First-principles data

1. Sc3Zr3N2S4 (space group P-6m2): r2SCAN volume 16 Å³/atom
2. Tl2HfO2F2 (space group P-3m1): HSE06 volume 18 Å³/atom
3. MgWO4 (space group Imm2): PBE volume 31 Å³/atom; vs experiment: MgWO4 (P2/c): volume = 10.98 Å³/atom (diffraction)
4. Sr5O2F6 (space group Cm), no spin: PBE volume 20 Å³/atom
5. Rb2Cu3GaTe4 (space group C222): HSEsol volume 27 Å³/atom
6. Fe3NiBeSi3 (space group R3), non-spin-polarized: r2SCAN volume 10 Å³/atom
7. Gd2ZnS4 (space group Fd-3m): PBE volume 25 Å³/atom
8. KBeP (space group P6_3/mmc): PBE volume 21 Å³/atom
9. AgAuSe3 (space group C2/c), non-spin-polarized: r2SCAN+rVV10 volume 24 Å³/atom
10. MnFe3Co2Si2 (space group P-4m2): PBE volume 11 Å³/atom
11. V2OsB2 (space group P4/mbm): r2SCAN volume 10 Å³/atom
12. Ti6MoIr (space group Pm-3): r2SCAN volume 16 Å³/atom
13. SrPt (space group Fm-3m): r2SCAN volume 29 Å³/atom
14. CaEu3Ni4 (space group P3m1): r2SCAN volume 25 Å³/atom
15. K7Cu2F11 (space group I4/mmm): r2SCAN volume 16 Å³/atom
16. HfTi2Nb4P (space group Cmcm), no spin: r2SCAN volume 17 Å³/atom
17. TiBe2C2 (space group P-3m1): r2SCAN+rVV10 volume 8 Å³/atom
18. NaEuAu5Si3 (space group P4mm): r2SCAN volume 20 Å³/atom
19. SrCaVO4 (space group P4/nmm): r2SCAN+U volume 13 Å³/atom
20. CaMoF6 (space group P4_2/nnm): r2SCAN+U volume 18 Å³/atom
21. Bi2MgTe4 (space group P3m1): r2SCAN+rVV10 volume 35 Å³/atom
22. Sn (space group C2/m): r2SCAN volume 35 Å³/atom; vs experiment: Sn (I41/amd): volume = 27.05 Å³/atom (diffraction)
23. RhSCl (space group P63mc): r2SCAN+rVV10 volume 19 Å³/atom
24. CsBaLuTe3 (space group Cmcm): PBE volume 51 Å³/atom
25. OsGaAl (space group Fdd2): PBE volume 14 Å³/atom
26. NbSiAs (space group P4/nmm): r2SCAN volume 16 Å³/atom; vs experiment: volume = 16.04 Å³/atom (diffraction)
27. Hf2BF2 (space group R-3m), non-spin-polarized: r2SCAN+rVV10 volume 14 Å³/atom
28. Ba3FeN3 (space group P6_3/m): r2SCAN+rVV10 volume 22 Å³/atom
29. Li2SrAs2 (space group I4/mmm): HSEsol volume 20 Å³/atom
30. RbNaZrF6 (space group Pnma): r2SCAN0 volume 18 Å³/atom
31. AgBr (space group P-3m1), non-spin-polarized: HSE06 volume 29 Å³/atom; vs experiment: AgBr (Fm-3m): volume = 24.07 Å³/atom (diffraction)
32. Be5O2N2 (space group P-4m2): PBE volume 7 Å³/atom